Calculated properties

Ce2RuInO6 [#123] was studied in GGA-PBEsol (remark: doubtful), where its density equals 7.701 g/cc, its average nearest-neighbour interatomic distance equals 2.135 angstrom, its unit-cell parameter a equals 5.680 angstrom, its unit cell dimension c equals 3.957 angstrom and its average distance from the In site to its 6 nearest neighbors equals 2.034 angstrom.

M-YTaO4 [#15] was studied in GGA-PBEsol, where its density equals 7.641 g/cc, its average nearest-neighbour interatomic distance equals 1.966 angstrom, its unit-cell parameter a equals 6.937 angstrom, its lattice parameter b equals 10.90 angstrom, its unit cell dimension c equals 5.043 angstrom and its conventional unit cell angle β equals 130.4 deg. In the lab, it shows b = 10.931 Å (powder X-ray diffraction, on the paper's own axes). In the lab, YTaO4 (phase not stated) shows a density of 7.5 g/cm³ (Nb-activated phosphor).

Within GGA-PBEsol, Pd2LiBi [Pm-3m] is found to have a density of 10.70 g/cc, an average nearest-neighbour interatomic distance of 2.673 angstrom and a unit-cell parameter a of 6.434 angstrom.

Within LDA, HfSnO4 [#11] (P21/m-type order, 60% pairs of dissimilar atoms) is found to have a density of 8.902 g/cc, an average nearest-neighbour interatomic distance of 2.027 angstrom, a unit-cell parameter a of 5.935 angstrom, a lattice parameter b of 3.409 angstrom, a unit cell dimension c of 7.113 angstrom and a conventional unit cell angle β of 110.5 deg.

Within GGA-PBEsol, half-Heusler ErNiSb (-2.25% equibiaxial strain in (001)) is found to have a density of 9.748 g/cc, an average nearest-neighbour interatomic distance of 2.680 angstrom, a d_min(Sb–first shell) of 2.680 angstrom, a longest center-to-vertex distance in the Sb coordination polyhedron of 2.680 angstrom and a strain perpendicular to the (001) plane of 1.204 %.

SnO2 [#180] was studied in GGA-PBE, where its density equals 3.591 g/cc, its average nearest-neighbour interatomic distance equals 1.950 angstrom, its unit-cell parameter a equals 6.029 angstrom, its unit cell dimension c equals 6.641 angstrom and its average distance from the Sn site to its 4 nearest neighbors equals 1.950 angstrom. Experimentally, SnO2 (phase not stated) has a density of 6950 kg/m³ (tetragonal).

Within GGA-PBE, spinel CdAl2O4 [Fd-3m] is found to have a density of 5.025 g/cc, an average nearest-neighbour interatomic distance of 1.986 angstrom, a unit-cell parameter a of 8.477 angstrom and an average distance from the Al site to its 6 nearest neighbors of 1.961 angstrom.

Within GGA-PBEsol, Sr2NiMoSe6 [#225] is found to have a density of 5.770 g/cc, an average nearest-neighbour interatomic distance of 2.600 angstrom, a unit-cell parameter a of 9.744 angstrom and an average distance from the Se site to its 2 nearest neighbors of 2.436 angstrom.